{"compound": "Sc6ReO12", "space_group": "R-3", "system": "neutral O vacancy (3-fold site), 38-atom cell", "method": "HSE12s", "remark": "doubtful", "calculated width of the largest electronic gap close to E_F [eV]": 2.114}
{"compound": "orthorhombic In4NP3", "space_group": "Pmm2", "system": "neutral P-on-In antisite defect (next to 1 N), periodic cell with 32 atoms", "method": "CAM-B3LYP", "calculated width of the largest electronic gap close to E_F [eV]": 2.512, "calculated ε(lowest unoccupied) − ε(highest occupied) [eV]": 2.512}
{"compound": "6H-Ba4Ta2O9", "space_group": "P63/m", "method": "evGW0@r²SCAN", "calculated width of the largest electronic gap close to E_F [eV]": 5.682, "calculated ε(lowest unoccupied) − ε(highest occupied) [eV]": 5.682}
{"compound": "RbLi2InCl6", "space_group": "R-3", "system": "neutral In interstitial, 30-atom cell", "method": "DFT-LDA", "calculated width of the largest electronic gap close to E_F [eV]": 1.897, "calculated ε(lowest unoccupied) − ε(highest occupied) [eV]": 0.115}
{"compound": "SrPb2Ti3O9", "space_group": "Pm", "system": "neutral O vacancy (site 6 of 9), 30-atom cell", "method": "r²SCAN50", "remark": "doubtful", "calculated width of the largest electronic gap close to E_F [eV]": 3.579}
{"compound": "rhombohedral In5GaAlP7", "space_group": "R3m", "method": "SCAN0", "calculated width of the largest electronic gap close to E_F [eV]": 2.327, "calculated ε(lowest unoccupied) − ε(highest occupied) [eV]": 2.327}
{"compound": "monoclinic ScInAl2N4", "space_group": "C2/m", "method": "HISS", "calculated width of the largest electronic gap close to E_F [eV]": 3.922, "calculated ε(lowest unoccupied) − ε(highest occupied) [eV]": 3.922}
{"compound": "InS", "space_group": "Pnnm", "system": "Ti substituting for In, 25% Ti", "method": "r²SCAN", "calculated width of the largest electronic gap close to E_F [eV]": 0.324, "calculated ε(lowest unoccupied) − ε(highest occupied) [eV]": 0.000, "lab value": "undoped InS (β, orthorhombic, Pnnm): band gap = 2.07 eV (indirect)"}
{"compound": "cubic KBiO3", "space_group": "Pn-3", "method": "HSE", "calculated width of the largest electronic gap close to E_F [eV]": 2.079, "calculated ε(lowest unoccupied) − ε(highest occupied) [eV]": 2.079, "lab value": "KBiO3 (phase not stated): band gap = 2.04 eV"}
{"compound": "InGa3Se4", "space_group": "Pmm2", "method": "HSE06+D3(BJ)", "calculated width of the largest electronic gap close to E_F [eV]": 1.628, "calculated ε(lowest unoccupied) − ε(highest occupied) [eV]": 1.628}
{"compound": "MgZn3SSe3", "space_group": "P3m1", "method": "HSE", "calculated width of the largest electronic gap close to E_F [eV]": 2.743, "calculated ε(lowest unoccupied) − ε(highest occupied) [eV]": 2.743}
{"compound": "CaAl2S4", "space_group": "I422", "method": "PBE0", "calculated width of the largest electronic gap close to E_F [eV]": 5.370, "calculated ε(lowest unoccupied) − ε(highest occupied) [eV]": 5.370, "lab value": "CaAl2S4 (Fddd): band gap = 4.63 eV (single crystal, 300 K, optical energy gap)"}
{"compound": "monoclinic Zn8S3Se2Te3", "space_group": "Pm", "method": "HSE", "calculated width of the largest electronic gap close to E_F [eV]": 1.928, "calculated ε(lowest unoccupied) − ε(highest occupied) [eV]": 1.928}
{"compound": "trigonal CdTiTeO6", "space_group": "P312", "system": "neutral O interstitial, periodic cell with 27 atoms", "method": "HISS", "calculated width of the largest electronic gap close to E_F [eV]": 4.393, "calculated ε(lowest unoccupied) − ε(highest occupied) [eV]": 4.393}
{"compound": "rhombohedral ZnIn2GeO6", "space_group": "R3", "method": "mTASK", "calculated width of the largest electronic gap close to E_F [eV]": 3.089, "calculated ε(lowest unoccupied) − ε(highest occupied) [eV]": 3.089}
{"compound": "delafossite CuAlO2", "space_group": "R-3m", "system": "As-on-O substitution, 1 out of 14", "method": "HISS", "remark": "doubtful: the run may have ended in a false, metastable or unconverged electronic or spin state", "calculated width of the largest electronic gap close to E_F [eV]": 2.009, "calculated ε(lowest unoccupied) − ε(highest occupied) [eV]": 0.000, "maximum atom-resolved spin moment [μ_B]": 0.260}